Calculated properties

PET-OMat-S (machine-learned potential) run on RuNiAl (P3m1, #156) finished: cell volume per atom = 13.3 Å³/atom
r2SCAN run on SiPdGe (Pnma, #62) finished: cell volume per atom = 16.9 Å³/atom
r2SCAN run on SbGaF6 (R-3, #148) finished: cell volume per atom = 14.1 Å³/atom
optPBE-vdW run on NaCrSe2 (P-3m1, #164), at 3 GPa finished: cell volume per atom = 20.1 Å³/atom; vs measured: NaCrSe2 (R-3m) at ambient pressure: volume 20.50 Å³/atom (300 K, diffraction)
PET-MAD-S 1.6 (machine-learned potential) run on NaCaAs (F-43m, #216) finished: cell volume per atom = 27.4 Å³/atom
GFN1-xTB (tight binding) run on In4NP2As (P3m1, #156) finished: cell volume per atom = 24.5 Å³/atom
r2SCAN run on ordered GaAs0.4P0.6 (I-4m2, #119) finished: cell volume per atom = 21.2 Å³/atom
PBEsol run on LaY2B6 (R-3m) finished: cell volume per atom = 12.5 Å³/atom
MACE-MPA-0+D3(BJ) (machine-learned potential) run on GeI3 (R-3, #148) finished: cell volume per atom = 41.2 Å³/atom
HSEsol run on Pt4Co4Ga (I4/mmm, #139) finished: cell volume per atom = 13.6 Å³/atom
PET-OMat-S (machine-learned potential) run on MoRh3Co2 (P-6m2, #187) finished: cell volume per atom = 13.5 Å³/atom
HSE06+D3 run on ZnIn2Se4 (R3m, #160), (0001) plane strained biaxially by +3% finished: cell volume per atom = 27.1 Å³/atom; vs measured: unstrained ZnIn2Se4 (I-4): volume 26.60 Å³/atom (diffraction)